According to r2SCAN+rVV10, Cu2MnHfS4 (Pm) has an enthalpy of formation of -1.0 eV atom⁻¹.
At the HSE06 level, LuAgS2 (I41/amd) shows an enthalpy of formation of -1.5 eV atom⁻¹.
At the r2SCAN level, TmAl3 (Pm-3m) shows an enthalpy of formation of -0.4 eV atom⁻¹.
According to r2SCAN+rVV10, CsBiS2 (R-3m) has an enthalpy of formation of -0.9 eV atom⁻¹.
According to r2SCAN, Ti2CoOs (Fm-3m) has an enthalpy of formation of -0.6 eV atom⁻¹.
At the r2SCAN level, ScNbSn (P63/mmc) shows an enthalpy of formation of -0.4 eV atom⁻¹.
At the HSE06 level, TlPt2S3 (P-3m1) shows an enthalpy of formation of -0.6 eV atom⁻¹.
As measured, AlO(OH) (boehmite, Cmcm) has a formation enthalpy of -998.5 kJ/mol (298 K). According to HSE06, AlO(OH) (Pmn21) has an enthalpy of formation of -2.4 eV atom⁻¹.
At the r2SCAN level, SrAl2GeO6 (Cmcm) shows an enthalpy of formation of -2.9 eV atom⁻¹.
According to r2SCAN, Th4NbMoC4 (Cm) has an enthalpy of formation of -0.3 eV atom⁻¹.
According to r2SCAN, CsSnF3 (Pnma) has an enthalpy of formation of -2.7 eV atom⁻¹.
At the r2SCAN level, YMg2In (P4/mmm) shows an enthalpy of formation of -0.3 eV atom⁻¹.
According to r2SCAN, HfS2 (R-3m) has an enthalpy of formation of -1.8 eV atom⁻¹.
According to r2SCAN, Li3Mg3P2N (I-4m2) has an enthalpy of formation of -0.8 eV atom⁻¹.
At the r2SCAN+rVV10 level, ReSi2CN3 (R3m) shows an enthalpy of formation of -0.7 eV atom⁻¹.
At the r2SCAN+rVV10 level, PbIn2Se4 (Cccm) shows an enthalpy of formation of -0.7 eV atom⁻¹.
At the r2SCAN+rVV10 level, CuSnTaS5 (P21/m) shows an enthalpy of formation of -0.7 eV atom⁻¹.
At the r2SCAN+rVV10 level, Zn2SbI (I-42d) shows an enthalpy of formation of -0.2 eV atom⁻¹.
Experiment gives PON (alloy, I-42d) a formation enthalpy of -371.7 kJ/mol (298 K, high-temperature solution calorimetry in sodium molybdate melt). At the PBEsol level, PON (Pnma) shows an enthalpy of formation of -1.2 eV atom⁻¹.
According to r2SCAN, Y3BiO6 (Ia-3) has an enthalpy of formation of -3.2 eV atom⁻¹.
According to r2SCAN+rVV10, PbHfS3 (R3c) has an enthalpy of formation of -1.3 eV atom⁻¹.
According to r2SCAN+rVV10, BiInSe2 (R-3m) has an enthalpy of formation of -0.4 eV atom⁻¹.
According to r2SCAN+rVV10, Tl2CdSnTe4 (I-42m) has an enthalpy of formation of -0.4 eV atom⁻¹.
At the r2SCAN level, Sr6Si2C (I4/m) shows an enthalpy of formation of -0.1 eV atom⁻¹.